| compound | space group | system | method | transverse acoustic velocity vT in polycrystalline form [km/s] | θD^el [K] | observed |
|---|---|---|---|---|---|---|
| MgSiAs2 | Pna21 | - | DFT (PBE) | 2.824 | 324.5 | - |
| AlPb2TaO6 | Amm2 | - | DFT (PBE) | 2.481 | 355.8 | - |
| B2AlSb3 | C2221 | - | DFT (r2SCAN) | 3.329 | 393.1 | - |
| WNb | Cmmm | - | revPBE | 2.373 | 308.1 | - |
| Cu | Fm-3m | - | DFT (PBEsol) | 2.523 | 375.4 | transverse speed of sound 2.325 km/s (polycrystal, 295 K), Debye temperature 343 K (compiled low-temperature limit) |
| In4SeS3 | Pm | - | DFT (PBEsol) | 1.899 | 218.2 | - |
| Sr2TiRuO6 | P4/mbm | - | MACE-MPA-0 (machine-learned potential) | 3.432 | 494.1 | - |
| BAlAsSb | R3m | - | DFT (PBEsol) | 3.362 | 404.7 | - |
| SnSiGe2O8 | C2/m | C2/m order with 33% unlike pairs | rigid-ion Morse (force field) | 4.870 | 755.9 | - |
| B2 WMo | Pm-3m | - | DFT (LDA) | 3.070 | 411.8 | - |
| InN | F-43m | - | PET-OMAD-S (machine-learned potential) | 2.740 | 366.3 | InN (P63mc): Debye temperature 660 K (calorimetric, fit over narrow temperature range, heat capacity Debye fit) |
| monoclinic Ba2BiTaO6 | - | - | DFT (PBE) | 2.420 | 319.9 | - |
| SnS2 | I-42d | - | r2SCAN+rVV10 | 1.733 | 191.2 | - |
| Al3As2Sb | P3m1 | - | DFT (PBE) | 3.040 | 340.8 | - |
| GaAlPSb | Pmm2 | - | DFT (LDA) | 2.986 | 344.0 | - |
| open-framework Si (Si24) | Cmcm | - | AM05 | 4.709 | 557.6 | Si (Fd-3m): transverse speed of sound 5.84 km/s; Si (phase not stated): Debye temperature 645 K (low temperature limit) |
| HfZr | P-6m2 | - | DFT (PBE) | 2.173 | 254.2 | - |
| TiVW2N2 | C222 | - | PET-OMat-S (machine-learned potential) | 2.673 | 391.4 | - |
| Al | Fm-3m | - | r2SCAN+rVV10 | 4.009 | 530.6 | transverse speed of sound 3.08 km/s (293 K, isotropic solid), Debye temperature 433 K (compiled low-temperature limit) |
| ZnIn2Se4 | Ama2 | - | PET-OMAD-S+D3(BJ) (machine-learned potential) | 1.863 | 211.0 | - |
| Ga3P2As | Imm2 | - | DFT (r2SCAN) | 3.457 | 412.9 | - |
| YSc2InN4 | P2/m | - | DFT (PBE) | 4.508 | 636.7 | - |
| KAg2I3 | Cmcm | - | DFT (PBEsol) | 1.106 | 111.5 | - |
| Sn2CGe | P3m1 | - | DFT (LDA) | 2.557 | 308.5 | - |